With rev-vdW-DF2, we obtain for WNbSe2Te2 (P3m1, #156) an average volume per atom of 23.6 Å³ per atom.
With GW (G0W0@LDA), we obtain for ordered Cs0.5Li1.5S (P-3m1, #164) (-2% biaxial strain in the (0001) plane) a calculated minimum direct band gap of 4.651 eV.
With RPBE, we obtain for a two-dimensional (2D) nanosheet of BP an IP of 5.08 eV.
Experiment gives HfCl4 (P2/c) a volume of 27.35 Å³/atom (diffraction). With PET-OMAD-S+D3(BJ) (machine-learned potential), we obtain for HfCl4 (P2/c, #13) an average volume per atom of 25.4 Å³ per atom.
With PBE, we obtain for TaTiSi2 (Pmmm) a lowest optical-branch frequency at the BZ center (negative for an imaginary mode) of -58.15 cm⁻¹.
Calculations on SrFe2TiO6 (R3, #146) with PBEsol yield a maximum local spin moment of 3.586 μB.
With r2SCAN, we obtain for α-ZrSi a DOS within ~0.4 eV of EF of 0.279 states/eV per atom.
With vdW-DF-cx, we obtain for AuAg3Sn4 (Pmma, #51) a ΔHf of 0.01 eV per atom.